PBE gives the (0 1 0) surface of intermetallic TiMo2 in #69 (11.4 Å thin film) a density of states within about 0.2 eV of the Fermi energy of 1.115 states/eV per atom.
PBEsol gives the (1 1 0) surface of intermetallic Li2AgSn in #216 (4.7 Å thin film) a density of states within about 0.2 eV of the Fermi energy of 0.415 states/eV per atom.
PBE predicts that the (10-10) surface of tantalum niobium carbide (Ta2NbC3) in #164 (10.8 Å thin film) has a density of states within about 0.2 eV of the Fermi energy of 0.396 states/eV per atom.
PBEsol predicts that the (1 1 1) surface of L12 NbCo3 in #221 (6.2 Å thin film) has a density of states within about 0.2 eV of the Fermi energy of 1.770 states/eV per atom.
PBEsol predicts that the (1 0 0) surface of titanium vanadium oxide (TiVO4) in #65 (9.6 Å thin film) has a density of states within about 0.2 eV of the Fermi energy of 0.335 states/eV per atom, a spin polarization P close to the Fermi level of 89.87 % and a highest spin moment of any atom of 0.950 Bohr magnetons.
LDA (VWN) gives zirconium titanium selenide (ZrTiSe4) in #10 a density of states within about 0.2 eV of the Fermi energy of 0.233 states/eV per atom.
PBE predicts that TiTaNbC3 in Imm2 has a density of states within about 0.2 eV of the Fermi energy of 0.323 states/eV per atom.
PW91 predicts that the (1 1 0) surface of B2 MnRh (8.5 Å thin film) has a density of states within about 0.2 eV of the Fermi energy of 1.035 states/eV per atom, a spin polarization P close to the Fermi level of 43.63 % and a highest spin moment of any atom of 3.922 Bohr magnetons.
PBE gives the (1 1 0) surface of intermetallic Cu4Zn in #87 (12.3 Å thin film) a density of states within about 0.2 eV of the Fermi energy of 0.317 states/eV per atom.
r2SCAN gives the (001) surface of CoAl6 in C2/m (12.7 Å film) a density of states within about 0.2 eV of the Fermi energy of 0.400 states/eV per atom.
PBEsol gives the (100) surface of WMoN2 in Imm2 (5.7 Å film) (remark: doubtful) a density of states within about 0.2 eV of the Fermi energy of 0.362 states/eV per atom.
r2SCAN gives intermetallic Ta6Mo in #12 a density of states within about 0.2 eV of the Fermi energy of 1.042 states/eV per atom.
PBEsol gives the (11-20) surface of Sn2Pb3Si3 in P3m1 (4.4 Å film) (remark: doubtful) a density of states within about 0.2 eV of the Fermi energy of 0.345 states/eV per atom.
PBE+D3(BJ) gives Pt2SSe2Te in #156 a density of states within about 0.2 eV of the Fermi energy of 0.311 states/eV per atom.
LDA gives the (100) surface of TiTaSi2 in Immm (8.9 Å film) (remark: doubtful) a density of states within about 0.2 eV of the Fermi energy of 0.722 states/eV per atom.
PBEsol predicts that the (10-10) surface of hcp elemental silver (7.4 Å thin film) has a density of states within about 0.2 eV of the Fermi energy of 0.295 states/eV per atom.
r2SCAN predicts that the (11-20) surface of zirconium titanium nitride (ZrTiN2) in #166 (6.3 Å thin film) has a density of states within about 0.2 eV of the Fermi energy of 0.496 states/eV per atom.
PBE gives the (110) surface of HfPtBi in I4mm (12.1 Å film) (remark: doubtful) a density of states within about 0.2 eV of the Fermi energy of 0.555 states/eV per atom.
LDA predicts that the (0 1 0) surface of orthorhombic tungsten diphosphide (16.8 Å thin film) has a density of states within about 0.2 eV of the Fermi energy of 0.336 states/eV per atom.
PBE gives the (0 0 1) surface of simple cubic germanium in #221 (8.1 Å thin film) a density of states within about 0.2 eV of the Fermi energy of 0.623 states/eV per atom.
r2SCAN gives the (1 1 0) surface of Heusler TiRu2Al in #225 (8.5 Å thin film) a density of states within about 0.2 eV of the Fermi energy of 0.616 states/eV per atom.
PBEsol gives the (1 1 0) surface of B2 IrAl in #221 (12.7 Å thin film) a density of states within about 0.2 eV of the Fermi energy of 0.280 states/eV per atom.
WC predicts that the (1 1 0) surface of titanium tantalum silicide (TiTaSi4) in #12 (10.3 Å thin film) has a density of states within about 0.2 eV of the Fermi energy of 0.461 states/eV per atom.
LDA predicts that intermetallic CoNi in #166 has a density of states within about 0.2 eV of the Fermi energy of 1.104 states/eV per atom, a Fermi velocity averaged over the Fermi surface of 3.370 10⁵ m/s, a spin polarization P close to the Fermi level of -69.94 % and a highest spin moment of any atom of 1.542 Bohr magnetons. In experiments on CoNi (alloy, Fm-3m), the ordered moment is 1.8 μB (for Co, neutron diffuse scattering).
PBE predicts that palladium ditelluride (PdTe2) in #164 has a density of states within about 0.2 eV of the Fermi energy of 0.495 states/eV per atom and a Fermi velocity averaged over the Fermi surface of 6.318 10⁵ m/s.
revPBE predicts that the (1 1 0) surface of intermetallic Mg2PdZn in #123 (6.8 Å thin film) has a density of states within about 0.2 eV of the Fermi energy of 0.339 states/eV per atom.
PBEsol predicts that the (1 0 0) surface of palladium nickel silicide (PdNiSi2) in #31 (8.5 Å thin film) has a density of states within about 0.2 eV of the Fermi energy of 0.403 states/eV per atom.
vdW-DF2 gives the (1 1 1) surface of L12 PdAu3 (9.5 Å thin film) (remark: doubtful) a density of states within about 0.2 eV of the Fermi energy of 0.395 states/eV per atom.
PBEsol gives the (11-20) surface of ScGa3C3 in P-6m2 (3.4 Å film) a density of states within about 0.2 eV of the Fermi energy of 0.476 states/eV per atom.
PBE gives the (010) surface of ScNbSi2 in Pmc21 (15.6 Å film) a density of states within about 0.2 eV of the Fermi energy of 0.555 states/eV per atom.
RPBE gives the (1 1 0) surface of tungsten molybdenum nitride (WMoN) in #10 (9.9 Å thin film) a density of states within about 0.2 eV of the Fermi energy of 0.593 states/eV per atom.
PBE gives the (1 1 0) surface of HfReS2Te2 in #44 (15.8 Å thin film) a density of states within about 0.2 eV of the Fermi energy of 0.345 states/eV per atom.